Computed values

Task: estimate the GGA-PBEsol result for AlCuNi in F-43m, No. 216 (remark: without LO-TO splitting).
Answer: top optical phonon 306 cm⁻¹

Task: estimate the PET-MAD-S 1.6+D3(BJ) (machine-learned potential) result for 1T-SnSe2 in P-3m1 (+2% uniaxial strain along [1-100]) (remark: without LO-TO splitting).
Answer: top optical phonon 250 cm⁻¹

Q: What does PET-OMat-S (machine-learned potential) give for FeO$_{6}$RuSc$_{2}$ in Pmm2, No. 25 (remark: doubtful: it relaxed to a cell whose proportions differ from the given one's by over 8%; without LO-TO splitting)?
A: The top optical phonon is 780 cm⁻¹.

Task: estimate the GGA-PBE result for SiSn in R-3m (+2% biaxial strain in the (11-20) plane) (remark: without LO-TO splitting).
Answer: top optical phonon 410 cm⁻¹

Q: What does DFT-LDA give for SiC (silicon carbide) in P-6m2, No. 187 (+2% [1-100] uniaxial strain) (remark: without LO-TO splitting)?
A: The top optical phonon is 999 cm⁻¹.
When unstrained SiC (3-layer polytype, F-43m) is measured, the highest zone-centre phonon is 795 cm⁻¹ (Raman).

Task: estimate the r²SCAN+rVV10 result for ordered Sn$_{0.5}$Ge$_{0.5}$O$_{2}$ in Cmmm, No. 65 (remark: without LO-TO splitting).
Answer: top optical phonon 832 cm⁻¹

Task: estimate the SevenNet-l3i5 (machine-learned potential) result for ordered Cd$_{0.5}$Zn$_{0.5}$Ga$_{2}$O$_{4}$ in F-43m, No. 216 (remark: without LO-TO splitting).
Answer: top optical phonon 702 cm⁻¹

Q: What does Stillinger-Weber (force field) give for ordered Cd$_{0.5}$Hg$_{0.5}$S$_{0.25}$Se$_{0.25}$Te$_{0.5}$ in Pmm2, No. 25 (remark: without LO-TO splitting)?
A: The top optical phonon is 336 cm⁻¹.

Q: What does Stillinger-Weber (force field) give for ordered Hg$_{0.5}$Zn$_{0.5}$Te in P3m1, No. 156 (remark: without LO-TO splitting)?
A: The top optical phonon is 266 cm⁻¹.

Task: estimate the GGA-PBE result for B2 PtAl in Pm-3m (remark: without LO-TO splitting).
Answer: top optical phonon 212 cm⁻¹

Q: What does GGA-PBE give for IrCoAgAl in F-43m (remark: without LO-TO splitting)?
A: The top optical phonon is 259 cm⁻¹.

Q: What does EAM (force field) give for Al$_{3}$Co$_{2}$CuW$_{2}$ in Pmmm, No. 47 (remark: doubtful: it relaxed to a cell whose proportions differ from the given one's by over 8%; without LO-TO splitting)?
A: The top optical phonon is 318 cm⁻¹.

Task: estimate the Stillinger-Weber (force field) result for wurtzite gallium nitride (-1% [1-100] uniaxial strain) (remark: without LO-TO splitting).
Answer: top optical phonon 870 cm⁻¹
Experiment gives unstrained GaN (P63mc) a highest zone-centre phonon of 692 cm⁻¹ (300 K, inelastic x-ray scattering).

Q: What does SevenNet-l3i5 (machine-learned potential) give for LiSrGaP2 in I-4m2 (+2% uniaxial strain along [110], other dimensions held) (remark: without LO-TO splitting)?
A: The top optical phonon is 409 cm⁻¹.

Task: estimate the DFT-LDA result for zinc-blende InP in F-43m (remark: without LO-TO splitting).
Answer: top optical phonon 308 cm⁻¹
As measured, InP (F-43m) has a highest zone-centre phonon of 306.9 cm⁻¹ (zinc blende (B3), confocal micro-Raman).

Task: estimate the GGA-PBEsol result for Al$_{2}$Ru in I4/mmm, No. 139 (biaxially strained by -0.5% in the (001) plane) (remark: without LO-TO splitting).
Answer: top optical phonon 451 cm⁻¹

Q: What does PET-OMAD-S (machine-learned potential) give for Ge11C3 in Cm (remark: without LO-TO splitting)?
A: The top optical phonon is 620 cm⁻¹.

Q: What does GGA-PBE give for HfLuMg$_{6}$ in P-6m2, No. 187 (remark: doubtful; without LO-TO splitting)?
A: The top optical phonon is 415 cm⁻¹.

Task: estimate the PET-MAD-S 1.6+D3(BJ) (machine-learned potential) result for t-selenium (shear strain of +6.75% between the [1-100] and [0001] directions) (remark: doubtful: it relaxed to a cell whose proportions differ from the given one's by over 8%; without LO-TO splitting).
Answer: top optical phonon 223 cm⁻¹
As measured, unstrained Se (trigonal selenium, P3121) has a highest zone-centre phonon of 237 cm⁻¹ (single crystal, A1, Raman).

Task: estimate the r²SCAN+D3(BJ)-ATM result for ordered Hf$_{0.5}$Zr$_{0.5}$O$_{2}$ in I-4m2, No. 119 (remark: without LO-TO splitting).
Answer: top optical phonon 641 cm⁻¹

Q: What does r²SCAN give for vacancy-ordered double perovskite rubidium hexaiodoplatinate (biaxially strained by +1.5% in the (001) plane) (remark: without LO-TO splitting)?
A: The top optical phonon is 178 cm⁻¹.

Q: What does DFT-LDA give for Ag$_{3}$In in P-3m1, No. 164 (biaxially strained by -2.4% in the (0001) plane) (remark: without LO-TO splitting)?
A: The top optical phonon is 191 cm⁻¹.

Q: What does SevenNet-0 (machine-learned potential) give for GeHfIn$_{2}$O$_{7}$ in Cm, No. 8 (remark: without LO-TO splitting)?
A: The top optical phonon is 909 cm⁻¹.

Task: estimate the MACE-MPA-0 (machine-learned potential) result for alpha-titanium (biaxially strained by +1% in the (0001) plane) (remark: without LO-TO splitting).
Answer: top optical phonon 112 cm⁻¹